U3Pd20Si6 (Fm-3m): calculated and measured properties

Volume. Calculations give 15.96 Å³/atom with r2SCAN. Measurements give 15.56 Å³/atom (diffraction).